Calculated properties

Sc3C2F in P-3m1, P3m1 order with 17% unlike pairs
functional: PBEsol
formation energy per atom: -1.05 eV per atom

orthorhombic TaOSe in Cmmm
functional: LDA
formation energy per atom: -1.72 eV per atom

monoclinic HfSiO4 in C2
functional: revPBE
remark: doubtful: it includes the strain energy of another functional's geometry
formation energy per atom: -2.85 eV per atom
experimental value: HfSiO4 (I41/amd): formation enthalpy = -2050 kJ/mol (powder, 298 K, drop solution calorimetry)

tetragonal ordered Ba0.5Sr0.5TiO3 in P4/mmm
functional: PBE
formation energy per atom: -3.12 eV per atom

orthorhombic ordered AlP0.75Sb0.25 in Amm2
functional: WC
remark: doubtful: it includes the strain energy of another functional's geometry
formation energy per atom: -0.42 eV per atom

hexagonal ordered Al0.25Ga0.75BNSb in P-6m2
functional: PET-OMAD-S+D3(BJ) (machine-learned potential)
formation energy per atom: 0.53 eV per atom

tetragonal GeZr2TiO8 in P-4m2
functional: r2SCAN
remark: doubtful: it includes the strain energy of another functional's geometry
formation energy per atom: -2.99 eV per atom

NbFeAl in Cm
functional: PBE
formation energy per atom: -0.32 eV per atom

hexagonal WTaTe4 in P-6m2
functional: rev-vdW-DF2
formation energy per atom: -0.17 eV per atom

monoclinic LuScSi2O7 in C2
functional: PBE
remark: doubtful: it includes the strain energy of another functional's geometry
formation energy per atom: -3.20 eV per atom

ordered AlSe0.5S0.5, 2D sheet
functional: r2SCAN
formation energy per atom: -0.91 eV per atom

cubic Cs2HfI6 in Fm-3m
functional: PBEsol
formation energy per atom: -1.47 eV per atom

orthorhombic Sn3SSeTe in Imm2
functional: PET-OMat-S (machine-learned potential)
formation energy per atom: -0.36 eV per atom

monoclinic LiAsBr4 in C2/m
functional: PBE+D3(BJ)
formation energy per atom: -1.01 eV per atom

hexagonal CrNbSe4 in P-6m2
functional: PBEsol
remark: doubtful: it includes the strain energy of another functional's geometry
formation energy per atom: -0.64 eV per atom

orthorhombic Tb2Pt3Ni4In16 in Cmmm
functional: PBE
formation energy per atom: -0.34 eV per atom

tetragonal La2PbGeO6 in P4/mmm
functional: MACE-MPA-0 (machine-learned potential)
formation energy per atom: -2.03 eV per atom

SbVTe4, 2D sheet
functional: PET-OMat-S (machine-learned potential)
formation energy per atom: -0.16 eV per atom

hexagonal ordered Ni2Si0.5Ge0.5 in P-6m2
functional: rVV10
remark: doubtful: it includes the strain energy of another functional's geometry
formation energy per atom: -0.28 eV per atom

Be3Sn in P-6m2
functional: PBEsol
formation energy per atom: 0.73 eV per atom

orthorhombic Tl3NbS2Se2 in Fmm2
functional: PBE
remark: doubtful: it includes the strain energy of another functional's geometry
formation energy per atom: -0.62 eV per atom

cubic Fe3S4 in Fd-3m
functional: r2SCAN+rVV10
remark: doubtful: it includes the strain energy of another functional's geometry
formation energy per atom: -0.47 eV per atom

rhombohedral HfZr2WF12 in R-3m
functional: PBE
remark: doubtful: it includes the strain energy of another functional's geometry
formation energy per atom: -2.92 eV per atom

Cs2Pb2Cl3I3 in P-4m2
functional: r2SCAN+rVV10
formation energy per atom: -1.55 eV per atom